Computed values

| crystal | symmetry | case | functional | remark | result | experimental value |
|---|---|---|---|---|---|---|
| SrFeO₂ | P4/mmm | (001) in-plane biaxial strain of +2.4% | PBE | - | density of states within about 0.2 eV of the Fermi energy 0.483 states/eV per atom; mean Fermi speed 3.230 10⁵ m/s; spin polarisation near the Fermi level -69.36 %; largest local spin magnetic moment μ_spin 2.897 μB | SrFeO2 (P4/mmm): ordered moment 3.6 μB (for Fe, at 10 K, by neutron diffraction, on a powder) |
| HfTa₂C₃ | Immm | (001) in-plane biaxial strain of +0.75% | PBEsol | - | density of states within about 0.2 eV of the Fermi energy 0.273 states/eV per atom; strain energy 2.643 meV per atom; average in-plane stress (σ_xx + σ_yy)/2 (tensile > 0) 4.947 GPa | - |
| AuAg₃ | Cmmm | - | PBE | - | density of states within about 0.2 eV of the Fermi energy 0.291 states/eV per atom | - |
| α-manganese(II) telluride | P6₃/mmc | (0001)-plane biaxial strain: -3%, cell clamped out of plane | PBE | doubtful | density of states within about 0.2 eV of the Fermi energy 0.255 states/eV per atom; strain energy 15.54 meV per atom | - |
| manganese(II) selenide | Fm3̄m | using the MnS cell parameters | PBE+U | - | density of states within about 0.2 eV of the Fermi energy 0.246 states/eV per atom; mean Fermi speed 5.926 10⁵ m/s; spin polarisation near the Fermi level 34.72 %; largest local spin magnetic moment μ_spin 4.328 μB | - |
| Ta₂WOs | Fm3̄m | - | r²SCAN | - | density of states within about 0.2 eV of the Fermi energy 0.220 states/eV per atom; mean Fermi speed 4.654 10⁵ m/s | - |
| SnGe | F-43m | - | RPBE | - | density of states within about 0.2 eV of the Fermi energy 0.045 states/eV per atom | - |
| RuPtMn₂ | F4̄3m | using the FePtMn₂ cell parameters | PBEsol | doubtful | density of states within about 0.2 eV of the Fermi energy 1.429 states/eV per atom; mean Fermi speed 2.614 10⁵ m/s; spin polarisation near the Fermi level 6.50 %; largest local spin magnetic moment μ_spin 2.403 μB | - |
| PbSi₃C₃Sn | Cm | - | rSCAN | - | density of states within about 0.2 eV of the Fermi energy 0.217 states/eV per atom | - |
| WN | I4/mmm | +1.2% biaxial strain in the (001) plane | PBE | - | density of states within about 0.2 eV of the Fermi energy 0.465 states/eV per atom; strain energy 7.524 meV per atom; average in-plane stress (σ_xx + σ_yy)/2 (tensile > 0) 7.963 GPa | - |
| Zr₂Sn₂Te₃Se₅ | - | freestanding sheet | PW91 | - | density of states within about 0.2 eV of the Fermi energy 0.203 states/eV per atom | - |
| NdGaGe | P6̄m2 | - | PBE | not the ground state | density of states within about 0.2 eV of the Fermi energy 1.437 states/eV per atom; mean Fermi speed 1.910 10⁵ m/s; spin polarisation near the Fermi level 69.26 %; largest local spin magnetic moment μ_spin 3.129 μB | - |
| SiGe | P63/mmc | - | r²SCAN | doubtful | density of states within about 0.2 eV of the Fermi energy 0.319 states/eV per atom | - |
| NiCuAl | Cm | -1.2% uniaxial strain parallel to [001] | PBE | - | density of states within about 0.2 eV of the Fermi energy 0.503 states/eV per atom; strain energy 0.681 meV per atom; stress along the uniaxial loading direction (positive for tension) -1.533 GPa | - |
| La2CdGeO6 | P4/mmm | - | PBEsol | doubtful | density of states within about 0.2 eV of the Fermi energy 0.083 states/eV per atom | - |
| rutile-type tantalum(IV) oxide | - | - | r²SCAN | - | density of states within about 0.2 eV of the Fermi energy 0.356 states/eV per atom | - |
| triiron tetraselenide | C2/m | - | r²SCAN | - | density of states within about 0.2 eV of the Fermi energy 0.543 states/eV per atom; spin polarisation near the Fermi level -26.70 %; largest local spin magnetic moment μ_spin 1.872 μB | ordered moment 2.27 μB (monoclinic, pseudo NiAs type, powder, for Fe, 4.2 K, Fe(2) site, 4(i), neutron diffraction) |
| WSiC₂ | P6₃mc | - | PBEsol | - | density of states within about 0.2 eV of the Fermi energy 0.363 states/eV per atom | - |
| HfCrCN | R3m | - | PBE | - | density of states within about 0.2 eV of the Fermi energy 0.456 states/eV per atom; mean Fermi speed 3.240 10⁵ m/s; spin polarisation near the Fermi level 55.53 %; largest local spin magnetic moment μ_spin 2.285 μB | - |
| Mn2Te3 | R-3 | - | revTPSS | - | density of states within about 0.2 eV of the Fermi energy 0.637 states/eV per atom; largest local spin magnetic moment μ_spin 2.895 μB | - |
| Sr₂RuBiO₆ | P4/mmm | - | PBE | - | density of states within about 0.2 eV of the Fermi energy 0.359 states/eV per atom; spin polarisation near the Fermi level -62.03 % | - |
| KCuCrN₂ | P4̄m2 | - | PBE | - | density of states within about 0.2 eV of the Fermi energy 0.301 states/eV per atom; spin polarisation near the Fermi level 96.74 %; largest local spin magnetic moment μ_spin 2.384 μB | - |
| Ta₂Nb₂CN₃ | I4/mmm | P = 2.5 GPa | PBEsol | - | density of states within about 0.2 eV of the Fermi energy 0.442 states/eV per atom | - |
| CrVBi2 | P-3m1 | -0.8% biaxial strain in the (0001) plane | PBEsol | - | density of states within about 0.2 eV of the Fermi energy 0.884 states/eV per atom; spin polarisation near the Fermi level 55.32 %; largest local spin magnetic moment μ_spin 2.980 μB; strain energy 0.928 meV per atom; average in-plane stress (σ_xx + σ_yy)/2 (tensile > 0) -0.821 GPa | - |